Calculated properties

NbB2 (P6/mmm), at 16 GPa | MS2 | volume per atom: 8.8 Å³ per atom
CoMnTe2S2 (Pm) | DFT (PBE) | volume per atom: 18.7 Å³ per atom
PbTe (P63/mmc) | GFN1-xTB (tight binding) | volume per atom: 37.8 Å³ per atom [measured: PbTe (Fm-3m): volume 33.90 Å³/atom (diffraction)]
MgSc2GeO6 (P21/c) | r2SCAN meta-GGA | volume per atom: 10.0 Å³ per atom
HfZrTi2O8 (C2/m) | DFT (PBEsol) | volume per atom: 11.4 Å³ per atom
ordered Ba0.5Sr0.5O (Imma), P-1 order | SevenNet-0 (machine-learned potential) | volume per atom: 19.9 Å³ per atom
Ta2RuAlPb4O12 (I4/mmm) | r2SCAN meta-GGA | volume per atom: 12.6 Å³ per atom
Ga4Al3PAs6 (R3m), at 1.5 GPa | DFT (PBEsol) | volume per atom: 22.0 Å³ per atom